| compound | space group | system | method | remark | result | experiment |
|---|---|---|---|---|---|---|
| SnSi2 | No. 44 | - | HSE06@PBE | - | calculated bandgap energy 0.76 eV | - |
| ZnN2 | No. 139 | - | DFT-PBEsol | - | lowest zone-center optical phonon frequency (negative if imaginary) -87.26 1/cm | - |
| Ta5Ge3 | P63/mcm | - | DFT-PBEsol | doubtful | D(E) averaged from about 0.4 eV below to about 0.4 eV above EF 0.638 states/eV per atom | - |
| defect chalcopyrite cadmium gallium telluride | - | +0.75% strain applied along the [001] axis | DFT-PBE | - | cell parameter a 6.232 Å; unit cell dimension c 12.08 Å; ρ 5.395 g/cm3; average nearest-neighbor distance 2.702 Å; shortest Cd–neighbor distance in the first coordination shell 2.866 Å; largest Cd–ligand distance in the first coordination shell 2.866 Å | unstrained CdGa2Te4 (defect chalcopyrite, I-4): a = 6.093, c = 11.81 Å (298 K), density 5.77 g/cm³ |
| GeSiCSn | No. 31 | +3% strain applied along the [100] axis | SevenNet-l3i5 (machine-learned potential) | - | atomic volume 17.6 Å3/atom | - |
| hexagonal MnNiGe | P63/mmc | +3% uniaxial strain along [1-100] | MACE-MPA-0 (machine-learned potential) | - | atomic volume 13.1 Å3/atom | - |
| Ga3AlN4 | Pm | -2% biaxial strain in the (001) plane | revTPSS | - | conduction-band effective mass 0.19 mₑ | - |
| Pd3Co5Si2Ge2 | No. 25 | - | AM05 | - | D(E) averaged from about 0.4 eV below to about 0.4 eV above EF 0.829 states/eV per atom; spin polarization around the Fermi energy -18.38 %; largest on-site spin moment 0.592 μ_B | - |
| SnGe9 | No. 44 | +1.5% strain applied along the [100] axis | DFT-PBEsol | - | D(E) averaged from about 0.2 eV below to about 0.2 eV above EF 0.032 states/eV per atom; strain energy per atom 1.638 meV per atom; uniaxial normal stress (compression negative) 1.501 GPa | - |
| Rb2PbO3 | Cmc21 | -2% biaxial strain in the (001) plane | DFT-PBE | - | cell parameter a 10.93 Å; b 7.317 Å; unit cell dimension c 6.192 Å; ρ 5.714 g/cm3; average nearest-neighbor distance 2.348 Å; shortest O–neighbor distance in the first coordination shell 2.046 Å | Rb2PbO3 (Cmc21): a = 10.84, b = 7.49, c = 6.01 Å (on the paper's own axes); unstrained Rb2PbO3 (Pnma): density 5.69 g/cm³ (directly measured, not X-ray density) |
| Ge3SiO8 | R-3 | -2% biaxial strain in the (10-10) plane | DFT-PBEsol | - | calculated Eg^dir 2.069 eV | - |
| CdPbPF | No. 129 | - | optB88-vdW | - | formation energy per atom -0.95 eV per atom | - |
| CoPt2Si6 | Immm | at 2.5 GPa | DFT-r2SCAN | - | cell parameter a 3.875 Å; b 5.714 Å; unit cell dimension c 11.77 Å; ρ 7.874 g/cm3; average nearest-neighbor distance 2.333 Å; average Pt-site bond length (8 nearest neighbors) 2.476 Å | - |
| RbBr (rubidium bromide) | No. 216 | - | revPBE+D3(BJ) | - | ΔE relative to the B1 phase 162.3 meV per atom | - |
| SnCu2P2Cl2 | No. 42 | - | WC | - | D(E) averaged from about 0.2 eV below to about 0.2 eV above EF 0.330 states/eV per atom | - |
| delafossite copper indium oxide | No. 166 | +1.6% biaxial strain in (11-20), no Poisson relaxation | DFT-PBEsol | - | average nearest-neighbor distance 1.938 Å; shortest In–neighbor distance in the first coordination shell 2.204 Å; largest In–ligand distance in the first coordination shell 2.219 Å | - |
| VTiW2O8 | No. 47 | - | DFT-PBE | doubtful | D(E) averaged from about 0.4 eV below to about 0.4 eV above EF 0.609 states/eV per atom | - |
| Ga2B2N3As | No. 25 | pressure: 1 GPa | DFT (LDA) | - | calculated Eg^dir 0.914 eV | - |
| Ta2O5 (tantalum(V) oxide) | No. 55 | - | RPBE | doubtful: it includes the strain energy of another functional's geometry | formation energy per atom -2.71 eV per atom | Ta2O5 (β, orthorhombic): formation enthalpy -2045.3 kJ/mol, or -3.0283 eV/atom |
| rutile GeO2 | P42/mnm | - | PET-OMAD-S (machine-learned potential) | - | atomic volume 9.4 Å3/atom | volume 9.21 Å³/atom (diffraction) |
| AlGa2N3 | No. 8 | - | DFT-PBE | - | shortest N–neighbor distance in the first coordination shell 1.911 Å; largest N–ligand distance in the first coordination shell 1.987 Å | - |
| PbSb2O6 (lead metaantimonate) | No. 146 | - | DFT-PBE | - | formation energy per atom -0.89 eV per atom | - |
| SrTiO3 (strontium titanium oxide) | No. 160 | in the BaTiO3 lattice | DFT-PBEsol | - | calculated Eg^dir 2.970 eV | unstrained SrTiO3 (perovskite, Pm-3m): smallest direct gap 3.75 eV (ellipsometry) |
| ZrTiS4 | P4/nbm | started as P4/nbm | PBE0 | - | calculated bandgap energy 1.86 eV | - |